## monoclinic CoNiO2 [C2/m]
SevenNet-l3i5 (machine-learned potential) results
remark: doubtful
volume: 9.8 Å³ per atom

## tetragonal CaCu2O2 [I4_1/amd], uniaxial [110] strain of +0.8%
r2SCAN results
volume: 13.2 Å³ per atom

## tetragonal KBiTi2O6 [P4/mmm]
MACE-MPA-0 (machine-learned potential) results
volume: 12.1 Å³ per atom

## rocksalt AlN, P = 3 GPa
MEAM (force field) results
volume: 8.5 Å³ per atom
experiment: AlN (P63mc) at ambient pressure: volume = 10.43 Å³/atom (diffraction)

## tetragonal HfSi5N8 [I-4]
PET-OMat-S (machine-learned potential) results
volume: 10.7 Å³ per atom

## monoclinic VPtSe4 [C2/m], -1.6% biaxial strain parallel to (100)
PBE+D3(BJ) results
volume: 19.7 Å³ per atom

## orthorhombic HfTiGe2Si2 [F222], -1.2% biaxial strain parallel to (001)
PBEsol results
volume: 15.3 Å³ per atom

## trigonal Al4Se3S [P3m1]
r²SCAN+rVV10 results
volume: 24.2 Å³ per atom

## ferroelectric LiNbO3 [R3c]
PET-MAD-S 1.6 (machine-learned potential) results
volume: 10.5 Å³ per atom
experiment: volume = 10.62 Å³/atom (293 K, diffraction)

## orthorhombic AgLiS [Cmcm], +2% biaxial strain parallel to (010)
LDA results
volume: 17.5 Å³ per atom

## tetragonal BaSrTi2O6 [P4/mmm], P = 3 GPa
PET-MAD-S 1.6 (machine-learned potential) results
volume: 12.1 Å³ per atom

## L10 MnGa [P4/mmm], spins alternating (110) planes
PBEsol results
volume: 13.1 Å³ per atom